Simulation summary

Task: estimate the rev-vdW-DF2 result for Mo2SeTe3 in P3m1 (-0.8% uniaxial strain along [0001]).
Answer: lattice constant a 3.478 Å, lattice constant c 13.68 Å, density 7.574 g/cm³, mean distance to the nearest neighbour 2.671 Å, shortest distance from Se to its first shell of neighbours 2.568 Å and longest distance from Se to its first shell of neighbours 2.568 Å

Q: What does HSE06@PBE give for LiTaO3 in R-3c?
A: The calculated smallest direct gap is 5.251 eV.
Experiment gives LiTaO3 (R3c) a smallest direct gap of 4.9 eV (298 K).

Q: What does MACE-MPA-0 (machine-learned potential) give for Si2N2O in Cmc2_1 (+3.6% biaxial strain in the (010) plane)?
A: The volume is 13 Å³/atom.
In the lab, unstrained Si2N2O (Cmc21) shows a volume of 11.70 Å³/atom (diffraction).

Task: estimate the PET-MAD-S 1.6 (machine-learned potential) result for Pb6S5Se in P-6m2.
Answer: lowest optical phonon at the zone centre (negative if imaginary) 20.56 cm⁻¹

Task: estimate the GGA-PBEsol result for CsKSnCl6 in P4/nmm.
Answer: density 3.201 g/cm³, mean distance to the nearest neighbour 2.690 Å, lattice constant a 7.191 Å and lattice constant c 10.10 Å

Q: What does GGA-PBE give for cubic perovskite KMgF3 (+0.5% biaxial strain in the (110) plane)?
A: The energy relative to the unstrained cell is 0.122 meV/atom and the mean in-plane stress, positive in tension is 0.697 GPa.

Q: What does GGA-PBEsol give for TaIrSi in Pnma?
A: The density of states within about 0.4 eV of the Fermi level is 0.316 states/eV per atom.

Task: estimate the GGA-PBEsol result for tetragonal WO3 in P4/ncc (+3.6% biaxial strain in the (001) plane, other dimensions held) (remark: doubtful).
Answer: mean electron effective mass 0.24 m_e
As measured, unstrained WO3 (P21/c) has an electron mass of 0.9 m_e (298 K, approximate value).